TiSi2, (001) surface slab, ~7 Å thick, outermost Si replaced by W; PBE; density of states within about 0.2 eV of the Fermi energy 0.708 states/eV per atom
FePd in R-3m, No. 166; PBEsol; density of states within about 0.2 eV of the Fermi energy 0.948 states/eV per atom; average vF 3.609 10⁵ m/s; degree of spin polarisation around EF -69.40 %; maximum local spin moment 2.959 μ_B [lab value: FePd (P4/mmm): ordered moment 3.01 μB (for Fe, extrapolated from room temperature to 0 K, by neutron diffraction)]
LuOs2Si2 in I4/mmm, (100) surface, 8.2 Å film; r2SCAN; density of states within about 0.2 eV of the Fermi energy 0.799 states/eV per atom
Ta, (111) surface slab, ~10 Å thick; r2SCAN; density of states within about 0.2 eV of the Fermi energy 1.067 states/eV per atom
SrNi2Ge2 in I4/mmm, (100) surface, 6.2 Å film; PBEsol; density of states within about 0.2 eV of the Fermi energy 0.553 states/eV per atom
(010) TaWMo3 surface in Cm, No. 8, slab thickness = 6.7 Å; PBEsol; density of states within about 0.2 eV of the Fermi energy 0.968 states/eV per atom
(100) Ga-I surface, slab thickness = 4.5 Å; BLYP (remark: doubtful); density of states within about 0.2 eV of the Fermi energy 0.448 states/eV per atom
RuPt in P-6m2, (11-20) surface, 5.5 Å film; PBEsol; density of states within about 0.2 eV of the Fermi energy 1.679 states/eV per atom
(0001) CrSn2 surface in P6_422, No. 181, slab thickness = 9.9 Å; LDA; density of states within about 0.2 eV of the Fermi energy 0.871 states/eV per atom; degree of spin polarisation around EF 11.56 %; maximum local spin moment 3.181 μ_B
RuAl in P213, (001) surface, 4.8 Å film; PBEsol; density of states within about 0.2 eV of the Fermi energy 1.258 states/eV per atom
TiSTe in P3m1, No. 156, 2D sheet, 2-layer; r2SCAN+D3(BJ); density of states within about 0.2 eV of the Fermi energy 0.305 states/eV per atom
Ta3CN2 in Cm, (010) surface, 8.9 Å film; r2SCAN; density of states within about 0.2 eV of the Fermi energy 0.380 states/eV per atom
(111) Ca3Sr surface in Pm-3m, No. 221, slab thickness = 9.7 Å; PBEsol (remark: doubtful); density of states within about 0.2 eV of the Fermi energy 1.664 states/eV per atom
(111) bcc Fe surface in Im-3m, No. 229, slab thickness = 4.0 Å; LDA; density of states within about 0.2 eV of the Fermi energy 1.369 states/eV per atom; degree of spin polarisation around EF 14.57 %; maximum local spin moment 2.667 μ_B
beta-MoNi4; LDA; density of states within about 0.2 eV of the Fermi energy 1.014 states/eV per atom
Ta2NbGe6, (001) surface slab, approximately 14 Å in thickness, {0001}-oriented with respect to the parent hexagonal axes; r2SCAN; density of states within about 0.2 eV of the Fermi energy 0.616 states/eV per atom
CoHf, (110) surface slab, ~9 Å thick, outermost Hf replaced by Be; PBEsol; density of states within about 0.2 eV of the Fermi energy 0.701 states/eV per atom
Pb3Sn, (0001) surface slab, ~11 Å thick, outermost Pb replaced by In; LDA (remark: doubtful); density of states within about 0.2 eV of the Fermi energy 0.451 states/eV per atom
RhAl3 in Pm-3m, No. 221; WC; density of states within about 0.2 eV of the Fermi energy 0.315 states/eV per atom
HfMo2Si6 in C222, No. 21; rev-vdW-DF2; density of states within about 0.2 eV of the Fermi energy 0.253 states/eV per atom
(010) PdNiSi2 surface in Pmn2_1, No. 31, slab thickness = 5.4 Å; PBE; density of states within about 0.2 eV of the Fermi energy 0.688 states/eV per atom
(001) Ru3Ga4 surface in C2/m, No. 12, slab thickness = 4.8 Å; r2SCAN; density of states within about 0.2 eV of the Fermi energy 1.108 states/eV per atom
(110) LiRuGa2 surface in Fm-3m, No. 225, slab thickness = 6.4 Å; r2SCAN; density of states within about 0.2 eV of the Fermi energy 0.462 states/eV per atom
1T-TiSe2, 2D sheet, 2-layer; LDA (VWN); density of states within about 0.2 eV of the Fermi energy 0.296 states/eV per atom